Computed values

crystal	space group	case	method	remark	result	measured
HfPtSe3Te	-	free-standing 2D crystal	DFT (PBEsol)	doubtful	density of states N(E) averaged over approximately EF ± 0.4 eV 0.184 states/eV per atom	-
PtHgPb4	I422	(100)-oriented surface, 7.6-Å-thick slab	DFT (PBE)	-	nearest-neighbor distance averaged over all atoms 2.891 Å; film thickness (nucleus to nucleus) 5.405 Å; closest atom–atom distance 2.824 Å	-
BaCa2PAs	P4mm	Te substituting for P (TeP), site fraction 1/6	DFT (PBE)	-	lattice parameter a 5.038 Å; lattice constant c 7.439 Å; average of the 5 shortest interatomic distances from the doping site 3.109 Å; relative variation of the volume per atom 2.898 %	-
Zr4PtZn	-	(100) thin film, ~11 Å slab cut parallel to {001} of the tetragonal parent structure, with Ti occupying the outermost Zr sites	WC	-	density of states N(E) averaged over approximately EF ± 0.2 eV 1.277 states/eV per atom; DOS spin polarization near EF 6.33 %; max. atomic spin moment ms 0.399 Bohr magnetons	-
L12 Fe3Ni	-	(111)-oriented surface, 6.0-Å-thick slab	DFT (PBE)	-	electron work function 4.69 eV	-
vacancy-ordered double perovskite Cs2SnCl6	Fm-3m	-	r2SCAN meta-GGA	-	lattice parameter a 10.47 Å	a = 10.35 Å (K2PtCl6 type)
schafarzikite-type ZnSb2O4	-	-	r2SCAN+D4	-	calculated largest spacing between adjacent energy levels near the Fermi level 3.126 eV; calculated gap between the highest occupied and lowest unoccupied levels 3.126 eV	-
HfTiSe4	C2/m	free-standing 2D crystal, 1L	PET-OMat-S (machine-learned potential)	doubtful: it includes the strain energy of another functional's geometry	formation energy per atom -1.21 eV/atom	-
GaAl4As5	Imm2	neutral antisite As on the Al sublattice (AsAl) (site 2 of 2), periodic cell with 30 atoms	HSE06@PBE	-	calculated largest spacing between adjacent energy levels near the Fermi level 0.924 eV; calculated gap between the highest occupied and lowest unoccupied levels 0.924 eV	-
MoPt	Pmma	(100) surface, 11.3 Å film	MEAM (force field)	-	surface energy γ 2.29 J m⁻²	-
CdMgSTe	P3m1	(11-20)-oriented surface, 4.3-Å-thick slab	PBE+D3	doubtful: it includes the strain energy of another functional's geometry	surface energy γ 0.42 J m⁻²	-
GaAlNP	P3m1	-	SevenNet-l3i5 (machine-learned potential)	-	elastic stiffness c44 31.19 GPa; ν (Hill average) 0.330; calculated Vickers hardness (empirical relation) 5.196 GPa; longitudinal wave speed cL in a polycrystal 5.895 km s⁻¹; polycrystalline transverse sound velocity 2.972 km s⁻¹; Debye characteristic temperature from elastic data 401.4 K	-
LiYAlSi2	Imm2	neutral Li vacancy, 35-atom cell	DFT (PBE)	-	average outward displacement of the defect's nearest neighbors -0.006 Å; largest host-atom relaxation distance 0.084 Å	-
wurtzite HgTe	P63mc	(10-10)-oriented surface, 12.0-Å-thick slab	DFT (PBE)	-	calculated direct gap Eg,dir 0.401 eV	bulk HgTe (F-43m): band gap = 0 eV (a semimetal, at an unstated temperature)
TaSbO5	Amm2	neutral Li interstitial, 28-atom cell	DFT (PBEsol)	-	largest host-atom relaxation distance 0.206 Å	-
Ga5AlN6	Cm	neutral Ga vacancy (site 4 of 5), 36-atom cell, from the pure elements	PBE+D4	doubtful: it includes the strain energy of another functional's geometry	formation energy 7.37 eV	-